Simulation summary

InTe in Fm-3m was studied in RPBE, where its TO phonon at Γ equals 68.1 cm⁻¹. In the lab, NdTe2 (P4/nmm) shows a volume of 29.30 Å³/atom (diffraction). NdTe2 in P4/nmm was studied in rev-vdW-DF2, where its volume equals 30.5 Å³ per atom. Experimentally, Hf2InC (P63/mmc) has a Debye temperature of 330 K (211 MAX phase, calorimetric). Hf2InC MAX phase in P63/mmc was studied in DFT (PBE), where its longitudinal speed of sound equals 4.74 km/s, its transverse speed of sound equals 2.88 km/s and its Debye temperature equals 362 K. LuFe2O4 in R-3m was studied in optB88-vdW, where its formation energy equals -2.24 eV per atom. Experimentally, GaV3 (Pm-3n) has a = 4.816 Å (A15). A15 GaV3 was studied in rev-vdW-DF2, where its lattice constant a equals 4.751 Å. Experiment gives GaP (F-43m) a C44 of 70.47 GPa (zincblende, single crystal, 300 K, n-type, 1-8e16 cm-3). GaP was studied in SCAN, where its elastic constant C33 equals 145 GPa, its elastic constant C44 equals 68.3 GPa and its elastic constant C66 equals 68.3 GPa. When Ti3GeC2 (P63/mmc) is measured, the highest zone-centre phonon is 664 cm⁻¹ (highest Raman-active mode, A1g, Raman spectroscopy). Within r²SCAN0, Ti3GeC2 in P63/mmc (remark: without LO-TO splitting) is found to have a highest zone-center phonon frequency of 712 cm⁻¹. Measurements on Cr (Im-3m) find a band gap of 0 eV (a metal, no gap). Within r²SCANh, alpha-Cr is found to have a calculated band gap of 0.00 eV. As measured, GaN (P63mc) has a shear modulus of 121 GPa (hexagonal, Voigt average of measured single-crystal stiffnesses), a Young's modulus of 295 GPa (nanoindentation), a Poisson's ratio of 0.23 (biaxial strain, survey of literature data, x-ray lattice strain), a C11 of 373 GPa (wurtzite, 300 K), a C12 of 145 GPa (wurtzite, single crystal, bulk) and a C13 of 106 GPa (wurtzite, single crystal, bulk). wurtzite GaN in P63mc was studied in r²SCAN+rVV10, where its isotropic shear modulus equals 114 GPa, its isotropic Young's modulus equals 287 GPa, its isotropic Poisson's ratio equals 0.261, its elastic constant C11 equals 366 GPa, its elastic constant C12 equals 137 GPa and its elastic constant C13 equals 98.5 GPa. Experiment gives CrTe2 (P-3m1) a = 3.782, c = 6.02 Å (single crystal, 120 K, single-crystal X-ray diffraction). Within PBE+D3, 1T-CrTe2 (remark: D3 may have made this false) is found to have a lattice constant a of 3.747 Å and a lattice constant c of 5.941 Å. Within HSE06+D3, Al11NaO17 in P6_3/mmc is found to have a formation energy of -3.13 eV per atom. thenardite-type Cd2SiO4 was studied in PBEsol, at 300 K with vibrations, on the crystal relaxed again in that, where its volume equals 12.6 Å³ per atom.